DFT results

monoclinic palladium technetium bromide (PdTcBr₆) (#12) was studied in HSE06, where its calculated band gap equals 1.72 eV. Sr2InSbO6 (C2/m) was studied in HSE06, where its calculated band gap equals 3.50 eV. When Sr2InSbO6 (P21/c) is measured, the band gap is 4.2 eV (powder, diffuse reflectance). Li2EuSi (Pmmn) was studied in HSE06, where its calculated band gap equals 0.00 eV. monoclinic ordered Mg₀.₅Zn₀.₅SiO₃ (#15) was studied in HSE06, where its calculated band gap equals 6.01 eV. tetragonal intermetallic CoPd₆Cu (#123) was studied in HSE06, where its calculated band gap equals 0.00 eV. cubic lead tin chloride (PbSn₃Cl₈) (#221) was studied in HSE06, where its calculated band gap equals 3.52 eV. Within HSE06, monoclinic sodium cerium chromium sulfide (Na₃Ce₂CrS₆) (#12) is found to have a calculated band gap of 2.32 eV. monoclinic Sm₂Ce₂C₂I₂Br₃ (#12) was studied in r²SCAN+rVV10 (remark: 4f levels left out), where its calculated band gap equals 0.00 eV. triclinic CsBe₂HP₂O₈ (#2) was studied in HSE06, where its calculated band gap equals 7.56 eV. Within HSE06, BaLaAuS3 (Pnma) is found to have a calculated band gap of 2.53 eV. orthorhombic Rb₂CrCl₅·H₂O (#62) was studied in r²SCAN+U, where its calculated band gap equals 3.08 eV. monoclinic TbYO₄ (#8) was studied in HSE06 (remark: 4f levels left out), where its calculated band gap equals 5.67 eV. orthorhombic K₂Co₃(SO₄)₃(OH)₂·2H₂O (#36) was studied in HSE06, where its calculated band gap equals 4.79 eV. NiGaV3Se8 (R3m) was studied in HSE06, where its calculated band gap equals 0.00 eV. Within HSE06, trigonal ErGdO₂Se (#156) (remark: 4f levels left out) is found to have a calculated band gap of 3.18 eV. orthorhombic ZnCaSrSbAs (#36) was studied in HSE06, where its calculated band gap equals 0.98 eV.